crystal & symmetry & case & functional & remark & result & expt. \\
\hline
Nb3Ru (1 1 0) & Cmcm & 10.4 Å thick & optB86b-vdW & doubtful: it includes the strain energy of another functional's geometry & surface energy 3.14 J m⁻² & - \\
Fe2CoGe & F-43m & - & DFT (r2SCAN) & - & length of lattice vector a 5.689 Å & a = 5.78 Å (polycrystal, 295 K, X-ray diffraction) \\
RuO2 & P42/mnm & Br substituting for O, 1 in 16 & hybrid DFT (HSE06) & - & ΔE_sub 4.02 eV & - \\
Ti2Co3Al3 & P4mm & neutral Al vacancy (12-fold site), 32-atom cell, from the pure elements & r2SCAN+rVV10 & - & formation energy E_f 2.30 eV & - \\
Sn3GeS6SeTe & Cm & - & DFT-LDA & doubtful: it includes the strain energy of another functional's geometry & mixing enthalpy with respect to R3m Sn4S6SeTe and R3m Ge4S6SeTe 8.827 meV/atom & - \\
wurtz-stannite AgCd2GaS4 & - & oxygen on the sulfur site (OS) (site 3 of 3), 1/16 substitution & hybrid DFT (HSE06) & - & length of lattice vector a 8.250 Å; b 6.864 Å; lattice constant c 6.584 Å; relative variation of the volume per atom -1.576 % & - \\
Co3Cu5 (11-20) & R-3m & 4.9 Å thick & DFT (PBEsol) & - & surface energy 2.25 J m⁻² & - \\
V12GeAs3 & Fm-3 & - & PET-OMat-S (machine-learned potential) & - & modulus of rigidity (Hill average) 80.58 GPa; VRH Young's modulus 208.3 GPa; frequency of the highest optical mode at Γ in the computed cell 271.4 cm⁻¹; mixing enthalpy with respect to Pm-3n V3Ge and Pm-3n V3As -6.165 meV/atom; isotropic Poisson ratio (VRH) 0.292; polycrystalline P-wave velocity 6.228 km s⁻¹ & - \\